compound, space group, case, method, remark, volume [Å³/atom], measured
tetragonal Bi2Zn2Ba, No. 139, -, GGA-PBEsol, -, 27.4, -
hexagonal ordered IrSn0.5Ge0.5, No. 187, "superlattice, 1/1 stacking", GGA-PBEsol, -, 17.7, -
orthorhombic Cu2BeSiSe4, No. 38, -, PET-MAD-S 1.6 (machine-learned potential), -, 19.8, -
TaFe4Zn, F-43m, -, r²SCAN, doubtful, 12.7, -
hexagonal Sn2Ti4CP, No. 187, "superlattice, 2/2 stacking", r²SCAN, -, 16.4, -
Cu2AgIn, Pmmn, -, PET-OMAD-S (machine-learned potential), -, 15.0, -
Cu3Ag3Sn2, P21/m, 2 + 2 superlattice, GGA-PBEsol, -, 16.1, -
tetragonal Ga8La2MgCa, No. 115, "superlattice, 2/2 stacking", GGA-PBEsol, -, 20.3, -
orthorhombic CoFeC, No. 18, "superlattice, 2/2 stacking", PET-OMat-S (machine-learned potential), -, 9.3, -
orthorhombic CuMn, No. 51, "superlattice, 2/2 stacking", GGA-PBEsol, -, 11.0, -
MnRhCoAl, F-43m, -, GGA-PBEsol, -, 12.3, -
hexagonal Gd2O3, -, -, GGA-PBEsol, -, 13.9, "Gd2O3 (Ia-3): volume 15.80 Å³/atom (293 K, diffraction)"
PbSn2S2Se, Cmc21, -, PET-MAD-S 1.6 (machine-learned potential), -, 27.8, -
orthorhombic Sn2In4AgLiSr2, No. 38, "superlattice, 1/1 stacking", GGA-PBEsol, -, 26.0, -
rhombohedral Ni2PdCo, No. 166, -, BEEF-vdW, -, 12.4, -
tetragonal PtNiSi, No. 129, -, GGA-PBEsol, -, 12.5, -
tetragonal Pd2Ti, No. 139, -, r²SCAN, -, 15.3, -
ZnSe, Fm-3m, -, r²SCAN, -, 18.8, ZnSe (F-43m): volume 22.55 Å³/atom (diffraction)
tetragonal Pd3Co, No. 139, -, HSE, -, 14.7, -
Ti2AgAu, P2/m, 4 + 4 superlattice, HSE, -, 17.1, -
hexagonal CdCsBr3, -, -, r2SCAN+rVV10, -, 33.6, "CdCsBr3 (P63mc): volume 34.87 Å³/atom (293 K, diffraction)"
monoclinic YSF, No. 12, -, HSE, -, 19.4, YSF (P63/mmc): volume 19.88 Å³/atom (diffraction)
tetragonal PtPdZrSi2, No. 119, -, DFT-LDA, -, 15.4, -
orthorhombic Ir2YLaAs2, No. 44, "superlattice, 1/1 stacking", MS0, -, 20.9, -
Pt3Cu2, R-3m, -, r²SCAN, -, 14.0, -
monoclinic Ni2Rh4WTa, No. 8, "superlattice, 2/2 stacking", PET-OMat-S (machine-learned potential), -, 13.8, -
hexagonal ordered Ba0.5Ca0.5HgGe, No. 187, "superlattice, 2/2 stacking", r²SCAN, -, 27.1, -
Heusler AlCo2Nb, -, -, WC, -, 12.9, -
orthorhombic NiMo, No. 51, -, SevenNet-0 (machine-learned potential), -, 13.3, -
tetragonal Co4Ir, No. 87, -, GGA-PBEsol, -, 11.0, -
monoclinic Zn4Au4LuYMg2, No. 10, "superlattice, 1/1 stacking", GGA-PBEsol, -, 18.2, -
monoclinic ordered CaMgTa0.5Nb0.5N3, No. 5, "superlattice, 1/1 stacking", GGA-PBEsol, -, 13.8, -